1. epsilon-MoO₃, Cd_{Mo}, on 1 of 8 sublattice sites: optB86b-vdW (remark: doubtful: it includes the strain energy of another functional's geometry) substitution energy 10.51 eV
2. LaYCu₂O₂Te₂ (#99), V_{La}[0], 32-site supercell: DFT-HSE06 calculated widest band gap in the vicinity of the Fermi level 1.865 eV, calculated gap between the highest occupied and lowest unoccupied levels 0.000 eV
3. Y3SnTe2 (C2/m): DFT-r2SCAN a 7.582 Å, b 13.20 Å, lattice constant c 4.396 Å
4. TiPdCuIn (F-43m), (110) surface, 8.9 Å film: DFT-HSE06 (remark: doubtful: it includes the strain energy of another functional's geometry) E_surf 1.60 J/m^2
5. Ga₂AlBAs₄ (#160): BEEF-vdW (remark: doubtful: it includes the strain energy of another functional's geometry) formation energy per atom -0.13 eV per atom
6. Ba₂SiO₂S₂ (#11), (010) face, 12.1 Å thick: r²SCAN+D4 electron affinity χ 1.92 eV
7. Cd₂YAg (#44): DFT-PBEsol average DOS within approximately ±0.4 eV of the Fermi level 0.421 states/eV per atom, Voigt–Reuss–Hill shear modulus 26.18 GPa, polycrystalline Young's modulus (Hill) 70.71 GPa, Poisson's ratio (Voigt–Reuss–Hill average) 0.351, isotropic aggregate V_P 3.686 km/s, v_t (polycrystal) 1.768 km/s
8. tetragonal perovskite SnTiO₃: DFT-r2SCAN a 3.812 Å, lattice constant c 4.548 Å, mass density 5.391 g cm⁻³, nearest-neighbor distance averaged over all atoms 1.954 Å, mean bond length at the Sn site for 8-fold coordination 2.593 Å
9. SrGaSi (P-6m2), (11-20) surface, 16.6 Å film: r²SCAN+rVV10 average DOS within approximately ±0.2 eV of the Fermi level 0.312 states/eV per atom
10. ordered Hg₀.₂Zn₀.₈S (#82), Znᵢ[0], 40-atom cell, chemical potentials of the pure elements: PET-OMat-S+D3(BJ) (machine-learned potential) energy of formation 2.30 eV
11. Y₃AuAl₃Si₂ (#157), V_{Al}[0], 54-atom cell, chemical potentials of the pure elements: TM (remark: doubtful: it includes the strain energy of another functional's geometry) energy of formation 1.13 eV
12. V₃Al (#123), (110) face, 4.3 Å thick: PBEsol+DMFT maximum PM-phase persistent d-shell moment 0.497 μB, maximum instantaneous local moment of a d shell 2.013 μB, QP mass enhancement 1.487
13. CaYAuSn (#216), (110) face, 10.3 Å thick: DFT-r2SCAN E_surf 0.73 J/m^2
14. Th2Al2C3 (Pnnm), (010) surface, 5.8 Å film: DFT-HSE06 E_vac − E_VBM 3.44 eV
15. A15 Nb₃Al (#223): r²SCAN+SOC average DOS within approximately ±0.4 eV of the Fermi level 1.220 states/eV per atom
16. chalcopyrite CuAlTe₂, Mn_{Cu}, on 1 of 8 sublattice sites: DSH calculated widest band gap in the vicinity of the Fermi level 1.981 eV, calculated gap between the highest occupied and lowest unoccupied levels 0.000 eV, total magnetization of the cell 4 μB, maximum spin magnetic moment on a single atom 4.580 μB [expt.: undoped CuAlTe2 (chalcopyrite, I-42d): band gap 2.06 eV (300 K)]
17. PbSnSSe (#160), (112̄0) face, 10.5 Å thick: DFT-HSE06 (remark: doubtful: the cells may differ in a second way, such as a distortion that only some of them made, so their differences needn't come from the stated change) electron affinity χ 3.63 eV
18. CdO (#186), V_{O}[0] (site 2 of 2), 32-atom cell, O-rich growth conditions: DFT-PBEsol energy of formation 2.44 eV
19. MoMn2Al (P4/mmm), (110) surface, 4.2 Å film: vdW-DF-C09 (remark: doubtful: it includes the strain energy of another functional's geometry) E_surf 2.61 J/m^2
20. Ti₃Nb₃GeSi₂, (10-10) film, roughly 12 angstroms thick, using the ordered phase's crystallographic axes, outermost silicon atoms replaced by platinum: DFT-HSE06 workfunction 4.20 eV
21. chalcopyrite CuInSe2 (I-42d), Mn substituting for Cu, 1 in 8: SevenNet-l3i5 (machine-learned potential) substitution energy -0.01 eV
22. Fe₆Co₂PtNi (#99), Mn_{Fe} (next to 4 Fe and 4 Ni), 16.7% Mn substitution: DFT-PBEsol a 2.737 Å, lattice constant c 15.35 Å, average bond length at the dopant site (8 nearest neighbors) 2.417 Å, ΔV_atom/V_atom -0.235 %
23. Fe₃Pt₅Co₂ (#10): DFT-r2SCAN net spin moment 1.58 μB per atom
24. SrMg5Y4 (P4/mmm), neutral Mg vacancy (site 2 of 3), 40-atom cell, from the pure elements: PET-OMAD-S (machine-learned potential) energy of formation 0.93 eV
25. Ta₂O₅ (#59), Sn_{Ta}, 25% Sn substitution: DFT-r2SCAN a 3.857 Å, b 13.19 Å, lattice constant c 3.880 Å, average bond length at the dopant site (6 nearest neighbors) 2.050 Å, ΔV_atom/V_atom 2.047 %
26. SrIn₂P₂ (#166), (112̄0) face, 6.1 Å thick: DFT-HSE06 electron affinity χ 3.52 eV
27. CaNiGa₆ (#123), V_{Ga}[0] (5-fold site), 32-atom cell, chemical potentials of the pure elements: MACE-MPA-0 (machine-learned potential) energy of formation 0.71 eV
28. ordered NaCl₀.₈Br₀.₂ (#12), (110) face, 11.4 Å thick: v2-sregTM calculated electronic band gap 4.54 eV
29. Ti5Si (Cmmm): DFT-r2SCAN average volume per atom 16.1 Å3/atom
30. Ag₂₃AuSn₈ (#123): mBEEF (remark: doubtful) average DOS within approximately ±0.4 eV of the Fermi level 0.277 states/eV per atom
31. MnGeO3 (C2/c): DFT-HSE06 (remark: not the ground state) maximum spin magnetic moment on a single atom 4.437 μB [expt.: ordered moment 4.29 μB (for Mn, 4 K, neutron powder diffraction)]
32. ordered LaSe₀.₂₅S₀.₇₅ (#221): DFT-PBEsol K_0 87 GPa